Simulation summary

The Li$_{\mathrm{Ta}}$ defect in M-type LuTaO$_{4}$ (C2/c) (sublattice concentration 1/4) was studied in HSE06, where its lattice constant a equals 6.936 Å, its lattice constant b equals 10.99 Å, its lattice constant c equals 4.965 Å, its mean distance from the doped site to its 4 nearest neighbours equals 2.045 Å and its change in volume per atom equals 1.744 %.
The K$_{\mathrm{Sr}}$ defect in ordered Sr$_{0.125}$Ca$_{0.875}$ (Fm$\bar{3}$m) (sublattice concentration 1/4) was studied in r2SCAN, where its lattice constant a equals 11.29 Å, its mean distance from the doped site to its 12 nearest neighbours equals 4.021 Å and its change in volume per atom equals 0.397 %.
Mn$_{5}$Ni (P$\bar{6}$2m) was studied in r2SCAN, where its lattice constant a equals 4.275 Å and its lattice constant c equals 3.923 Å.
Within r2SCAN, Fe substituting for Co in Sr2CoO2Cl2 (I4/mmm) (1 in 5) is found to have a lattice constant a of 4.040 Å, a lattice constant c of 15.25 Å, a mean distance from the doped site to its 4 nearest neighbours of 1.995 Å and a change in volume per atom of 0.166 %.
Within r2SCAN, Hf$_{3}$Zr$_{3}$GaBi$_{2}$ (P$\bar{6}$2m) is found to have a lattice constant a of 7.631 Å, a lattice constant c of 3.987 Å, a density of 10.71 g/cm³, a mean distance to the nearest neighbour of 2.860 Å and a shortest distance between two atoms of 2.686 Å.
Within PBEsol, the Au$_{\mathrm{Ag}}$ defect (next to 4 Ag, 5 Co and 3 Cu) in Co$_{2}$Ag$_{2}$Cu$_{3}$ (Cm) (sublattice concentration 1/10) is found to have a lattice constant a of 8.562 Å, a lattice constant b of 2.642 Å, a lattice constant c of 7.892 Å, a mean distance from the doped site to its 12 nearest neighbours of 2.666 Å and a change in volume per atom of 0.146 %.
Within r²SCAN+rVV10, Sn$_{3}$PtS$_{3}$Se$_{5}$ (P3m1) is found to have a lattice constant a of 3.736 Å and a lattice constant c of 23.67 Å.
The Cd$_{\mathrm{Mg}}$ defect in half-Heusler MgNiSb (doped with 12.5% cadmium) was studied in r2SCAN, where its lattice constant a equals 6.049 Å, its mean distance from the doped site to its 4 nearest neighbours equals 2.631 Å and its change in volume per atom equals 0.792 %.
Within HSE06, the Se$_{\mathrm{Te}}$ defect (6-fold site) in BaAgBiTe$_{3}$ (P2$_{1}$/m) (doped with 4.17% selenium) is found to have a lattice constant a of 9.390 Å, a lattice constant b of 4.552 Å, a lattice constant c of 10.02 Å, a mean distance from the doped site to its 6 nearest neighbours of 3.014 Å and a change in volume per atom of -0.383 %.
Within r2SCAN, Ag$_{2}$ClF$_{2}$ (Fddd) is found to have a lattice constant a of 7.763 Å, a lattice constant b of 9.013 Å, a lattice constant c of 9.618 Å, a density of 5.709 g/cm³, a mean distance to the nearest neighbour of 2.264 Å and a shortest distance between two atoms of 2.212 Å.
The Ir$_{\mathrm{In}}$ defect in In$_{2}$S$_{3}$ (R$\bar{3}$c) (sublattice concentration 1/12) was studied in r2SCAN, where its lattice constant a equals 6.555 Å, its lattice constant c equals 17.54 Å, its mean distance from the doped site to its 6 nearest neighbours equals 2.407 Å and its change in volume per atom equals -2.466 %.
Within r2SCAN, the As$_{\mathrm{Si}}$ defect in Ni$_{2}$SiO$_{4}$ (Fd$\bar{3}$m) (sublattice concentration 1/8) is found to have a lattice constant a of 8.081 Å, a mean distance from the doped site to its 4 nearest neighbours of 1.834 Å and a change in volume per atom of 1.486 %.
Be$_{12}$Ti (I4/mmm) was studied in r2SCAN, where its lattice constant a equals 7.336 Å and its lattice constant c equals 4.139 Å. Measurements on it find a = 7.376, c = 4.2 Å (powder, 303 K, X-ray diffraction).
Mn substituting for Ru (14-fold site) in Ru6GeSi5 (Pmmm) (1 in 12) was studied in r2SCAN, where its lattice constant a equals 2.916 Å, its lattice constant b equals 5.839 Å, its lattice constant c equals 8.759 Å, its mean distance from the doped site to its 14 nearest neighbours equals 2.667 Å and its change in volume per atom equals -1.126 %.
Sc substituting for Hf in HfTiGa2 (P4/mmm) (1 in 8) was studied in r2SCAN, where its lattice constant a equals 4.091 Å, its lattice constant c equals 4.017 Å, its mean distance from the doped site to its 12 nearest neighbours equals 2.880 Å and its change in volume per atom equals 0.066 %.
Ni$_{5}$SnSe$_{2}$ (Fmmm) was studied in r²SCAN+rVV10, where its lattice constant a equals 5.184 Å, its lattice constant b equals 5.185 Å, its lattice constant c equals 18.10 Å, its density equals 7.782 g/cm³, its mean distance to the nearest neighbour equals 2.383 Å and its mean distance from Sn to its 12 nearest neighbours equals 2.603 Å.
Li$_{3}$SbNi$_{2}$O$_{6}$ (C2/m) was studied in HSE06, where its lattice constant a equals 5.173 Å, its lattice constant b equals 8.951 Å, its lattice constant c equals 5.137 Å, its density equals 5.279 g/cm³, its mean distance to the nearest neighbour equals 2.036 Å and its β of the conventional cell equals 109.7 °. As measured, Li3SbNi2O6 (C2/m) has a = 5.183, b = 8.968, c = 5.158 Å (powder, X-ray diffraction, on the paper's own axes).
The Au$_{\mathrm{Ni}}$ defect in ordered PdNiGe$_{0.5}$Si$_{0.5}$ (P4mm) (sublattice concentration 1/8) was studied in r2SCAN, where its lattice constant a equals 3.615 Å, its lattice constant c equals 6.179 Å, its mean distance from the doped site to its 12 nearest neighbours equals 2.668 Å and its change in volume per atom equals 3.257 %.
Within r2SCAN, the Mo$_{\mathrm{Cd}}$ defect in greenockite (CdS) (sublattice concentration 1/18) is found to have a lattice constant a of 4.152 Å, a lattice constant c of 6.760 Å, a mean distance from the doped site to its 4 nearest neighbours of 2.366 Å and a change in volume per atom of -0.678 %.
Within PBEsol, the P$_{\mathrm{Te}}$ defect (site 2 of 7) in ordered Sn$_{0.375}$Ge$_{0.625}$Se$_{0.125}$Te$_{0.875}$ (P1) (sublattice concentration 1/14) is found to have a lattice constant a of 4.188 Å, a lattice constant b of 7.459 Å, a lattice constant c of 13.93 Å, a mean distance from the doped site to its 6 nearest neighbours of 2.800 Å and a change in volume per atom of -2.517 %.
BaSrAgSb (F$\bar{4}$3m) was studied in r2SCAN, where its lattice constant a equals 8.150 Å, its density equals 5.577 g/cm³, its mean distance to the nearest neighbour equals 3.529 Å and its mean distance from Ag to its 8 nearest neighbours equals 3.529 Å.
Within PBEsol, the Bi$_{\mathrm{Sb}}$ defect in Au$_{7}$AgIn$_{2}$Sb$_{2}$ (I4/mmm) (sublattice concentration 1/4) is found to have a lattice constant a of 3.990 Å, a lattice constant c of 33.03 Å, a mean distance from the doped site to its 5 nearest neighbours of 2.827 Å and a change in volume per atom of 0.915 %.
The Na$_{\mathrm{Ba}}$ defect in BaCu$_{3}$O$_{4}$ (Cmmm) (sublattice concentration 1/4) was studied in PBEsol, where its lattice constant a equals 5.450 Å, its lattice constant b equals 10.90 Å, its lattice constant c equals 3.853 Å, its mean distance from the doped site to its 8 nearest neighbours equals 2.758 Å and its change in volume per atom equals -2.784 %.
Within r2SCAN, the Ru$_{\mathrm{Fe}}$ defect (site 1 of 2) in Fe$_{3}$Co$_{7}$ (P$\bar{6}$m2) (doped with 11.1% ruthenium) is found to have a lattice constant a of 2.483 Å, a lattice constant c of 20.95 Å, a mean distance from the doped site to its 12 nearest neighbours of 2.551 Å and a change in volume per atom of 0.466 %.
Within r2SCAN, the Ni$_{\mathrm{Pd}}$ defect in SrMgPdAg (R3m) (sublattice concentration 1/8) is found to have a lattice constant a of 4.606 Å, a lattice constant c of 16.00 Å, a mean distance from the doped site to its 10 nearest neighbours of 2.982 Å and a change in volume per atom of -0.434 %.
Within PBEsol, Mg substituting for Zn in La2CoZnBi (P4/mmm) (1 in 6) is found to have a lattice constant a of 5.167 Å, a lattice constant c of 4.705 Å, a mean distance from the doped site to its 2 nearest neighbours of 2.473 Å and a change in volume per atom of 0.585 %.
The Na$_{\mathrm{In}}$ defect in Bi2Te3-type In$_{2}$Te$_{3}$ (sublattice concentration 1/14) was studied in r²SCAN+rVV10, where its lattice constant a equals 4.312 Å and its mean distance from the doped site to its 6 nearest neighbours equals 3.147 Å.
Within r2SCAN, the O$_{\mathrm{N}}$ defect in InGaNAs (Pmc2$_{1}$) (sublattice concentration 1/8) is found to have a lattice constant a of 3.864 Å, a lattice constant b of 6.562 Å, a lattice constant c of 5.949 Å, a mean distance from the doped site to its 4 nearest neighbours of 2.177 Å and a change in volume per atom of 0.974 %.
Within r2SCAN, the Nb$_{\mathrm{Si}}$ defect in cubic perovskite SrSiO$_{3}$ (doped with 7.14% niobium) is found to have a lattice constant a of 3.689 Å, a mean distance from the doped site to its 6 nearest neighbours of 2.016 Å and a change in volume per atom of 2.586 %.
Within r2SCAN, Co$_{2}$Al$_{3}$ (I4/mmm) is found to have a lattice constant a of 2.931 Å and a lattice constant c of 14.17 Å.
The Cl$_{\mathrm{F}}$ defect in PdPbF$_{6}$ (R$\bar{3}$) (sublattice concentration 1/24) was studied in PBEsol, where its lattice constant a equals 5.513 Å, its lattice constant c equals 15.00 Å, its mean distance from the doped site to its nearest neighbour equals 2.240 Å and its change in volume per atom equals 1.736 %.
BaBr2 (P31m) was studied in r2SCAN, where its lattice constant a equals 8.539 Å and its lattice constant c equals 4.879 Å.